Computed values

TaRuP (Pnma)
functional: PBEsol
formation enthalpy: -0.86 eV per atom

Zr2HfS2Se4 (P3m1), under biaxial strain of -0.75% in the (0001) plane
functional: rev-vdW-DF2
V/N: 23.8 Å³ per atom

CoWF6 (R-3), cell parameters taken from CoCrF6
functional: PBEsol
calculated band gap: 0.00 eV

Au4Ag4Pb (I4/mmm)
functional: MACE-MPA-0 (machine-learned potential)
remark: without LO-TO splitting
top zone-centre optical mode: 124 cm-1

cristobalite-type PNO (I2_12_12_1)
functional: r²SCAN
reciprocal of the direction-averaged inverse hole effective mass: 2.036 m_0
arithmetic mean of the Voigt and Reuss shear moduli: 59.39 GPa
Hill-averaged Young's modulus: 132.6 GPa
ν_VRH: 0.116
longitudinal wave velocity of the polycrystalline aggregate: 7.096 km/s

PdSe2 (palladium diselenide) (C2/m)
functional: PBEsol
V/N: 19.2 Å³ per atom
experiment: PdSe2 (Pbca): volume = 21.20 Å³/atom (diffraction)

SrScAgTe3 (P2_1/m)
functional: r²SCAN
polycrystalline transverse sound velocity: 1.814 km/s
Debye temperature from elastic wave velocities: 193.9 K

Hg4ZnSeTe4 (I-4m2), under biaxial strain of -1% in the (001) plane
functional: HSE06
calculated band gap: 0.19 eV

chalcopyrite copper gallium diselenide, under biaxial strain of -0.8% in the (110) plane
functional: r²SCAN
median of the optical transition energies: 4.339 eV
strain energy per atom: 1.229 meV atom⁻¹
mean in-plane stress σ∥ (positive = tensile): -1.071 GPa

CdTiTeO6 (P-31c)
functional: r²SCAN
V/N: 12.4 Å³ per atom

Ba2SrCaSe3S (C2/m), C2/m ordering, 50% unlike pairs
functional: SevenNet-l3i5 (machine-learned potential)
V/N: 32.2 Å³ per atom

Hf2Pt2Co2ZnGa (P-4m2), ε_[110] = +1.5%, uniaxial
functional: MACE-MPA-0 (machine-learned potential)
V/N: 15.0 Å³ per atom

Al3In3P2As3Sb (Pmm2)
functional: PET-OMAD-S (machine-learned potential)
V/N: 25.4 Å³ per atom

MgZnHfO4 (Cm)
functional: r²SCAN+rVV10
calculated band gap: 3.65 eV

MgCu2SnSe4 (I-4)
functional: PET-OMAD-S (machine-learned potential)
bulk elastic modulus: 58 GPa

VSn4S8Se2 (P3m1)
functional: LDA
remark: doubtful: it includes the strain energy of another functional's geometry
formation enthalpy: -0.52 eV per atom

B-tantalum pentoxide (C2/c), under biaxial strain of +2% in the (100) plane
functional: r²SCAN
remark: doubtful
electron band mass: 1.39 m_0

MgAlNO (Pmc21)
functional: TASK
calculated band gap: 4.73 eV

Ca2SnO4 (calcium orthostannate) (I4/mmm)
functional: TASK
calculated band gap: 4.88 eV
experiment: Ca2SnO4 (Pbam): band gap = 5.05 eV

LiScRhPt (F-43m)
functional: vdW-DF-C09
formation enthalpy: -0.81 eV per atom

CaGaNO (Pca2_1)
functional: HSE06
calculated band gap: 3.10 eV

W2Si3C5 (Imm2)
functional: MACE-MPA-0 (machine-learned potential)
V/N: 11.6 Å³ per atom

Co3PtAl4 (Im-3m)
functional: PBEsol+SOC
electronic density of states near the Fermi level (within about 0.2 eV): 0.477 states/eV per atom
largest local magnetic moment (spin contribution): 0.449 Bohr magnetons
maximum absolute local orbital moment: 0.016 Bohr magnetons

Sc3In2N5 (Immm)
functional: r²SCAN
a: 3.231 Å
cell length b: 4.581 Å
cell parameter along the c axis: 16.08 Å
crystallographic density Dx: 6.066 g/cm³
average nearest-neighbour interatomic distance: 2.253 Å
shortest Sc–neighbor distance in the first coordination shell: 2.211 Å